{"compound": "MnNi2", "space_group": "I41/amd", "system": "(001) surface, 10.8 Å film", "method": "r²SCAN", "magnetic moment per atom [μB/atom]": 1.7}
{"compound": "MnS6Ti2", "space_group": "C2/m", "method": "LDA", "magnetic moment per atom [μB/atom]": 0.3}
{"compound": "AgTiZr", "system": "(101)-oriented slab, about 10 Å thick, with gold in place of the outermost silver", "method": "GGA-PBEsol", "magnetic moment per atom [μB/atom]": 0.1}
{"compound": "CMnO3", "space_group": "P2/c", "method": "r²SCAN+rVV10", "remark": "not the ground state", "magnetic moment per atom [μB/atom]": 1.0}
{"compound": "CoFe4NiSn6", "space_group": "Immm", "method": "r²SCAN", "magnetic moment per atom [μB/atom]": 1.0}
{"compound": "Cu2GaMn (110) surface", "space_group": "Fm-3m", "system": "d_slab = 8.3 Å", "method": "GGA-PBEsol", "magnetic moment per atom [μB/atom]": 1.0}
{"compound": "Fe2CoPdNi2", "system": "(100) film, about 11 Å thick (on the ordered crystal's own axes), with Ir for the outermost Ni", "method": "r²SCAN", "magnetic moment per atom [μB/atom]": 1.6}
{"compound": "EuRhSi3 (100) surface", "space_group": "I4mm", "system": "d_slab = 4.2 Å", "method": "r²SCAN", "magnetic moment per atom [μB/atom]": 1.4}
{"compound": "InLiMn4Rh6", "space_group": "I4/mmm", "method": "GGA-PBEsol", "magnetic moment per atom [μB/atom]": 1.2}
{"compound": "As3Fe2Ti4", "system": "(010)-oriented slab, thickness ≈ 11 Å, indexed as {10-10} in the underlying hexagonal cell", "method": "GGA-PBEsol", "magnetic moment per atom [μB/atom]": 0.4}
{"compound": "FeMnNi2 (11-20) surface", "space_group": "R3m", "system": "d_slab = 3.7 Å", "method": "r²SCAN", "magnetic moment per atom [μB/atom]": 2.1}
{"compound": "Bi2Eu3F4S4", "space_group": "I4/mmm", "experiment": "saturation moment per atom = 1.291 μB (polycrystal, saturation value of a Brillouin fit to M(H) at 5 K)", "method": "HSE06+D3(BJ)", "magnetic moment per atom [μB/atom]": 1.6}
{"compound": "O2V (101) surface", "space_group": "I4/m", "system": "d_slab = 8.1 Å", "method": "GGA-PBEsol", "magnetic moment per atom [μB/atom]": 0.3}
{"compound": "CrFe2Mn", "space_group": "Immm", "method": "GGA-PBEsol", "magnetic moment per atom [μB/atom]": 1.2}
{"compound": "BaFeLaO6Sr", "space_group": "F-43m", "method": "HSE", "remark": "not the ground state", "magnetic moment per atom [μB/atom]": 0.3}
{"compound": "Al5Co6Ge", "space_group": "Cmmm", "method": "GGA-PBEsol", "magnetic moment per atom [μB/atom]": 0.1}
{"compound": "Cu3MnZnZr", "space_group": "R3m", "method": "HSEsol", "magnetic moment per atom [μB/atom]": 0.7}
{"compound": "CoO6Te2Zn", "space_group": "P21/c", "method": "r²SCAN+rVV10", "magnetic moment per atom [μB/atom]": 0.3}
{"compound": "CsFe2Se3 (110) surface", "space_group": "Cmcm", "system": "d_slab = 7.4 Å", "method": "HISS", "magnetic moment per atom [μB/atom]": 1.0}
{"compound": "Ga2Nb2Ti", "system": "(100)-oriented slab, ~14 Å thick, indexed on the ordered crystal's axes, outermost Ga replaced by Al", "method": "r²SCAN", "magnetic moment per atom [μB/atom]": 0.2}
{"compound": "CoNi3 (110) surface", "space_group": "P4/mmm", "system": "d_slab = 3.5 Å", "method": "GGA-PBEsol", "magnetic moment per atom [μB/atom]": 1.0}
{"compound": "MnAuO3", "space_group": "P21/m", "system": "(100) surface, 8.9 Å film", "method": "r²SCAN", "remark": "not the ground state", "magnetic moment per atom [μB/atom]": 0.8}
{"compound": "MnFe2Ni", "space_group": "I4/mmm", "method": "HISS", "magnetic moment per atom [μB/atom]": 2.5}
{"compound": "Br7Mn2Rb3 (001) surface", "space_group": "I4/mmm", "system": "d_slab = 13.6 Å", "method": "HSE", "remark": "not the ground state", "magnetic moment per atom [μB/atom]": 0.8}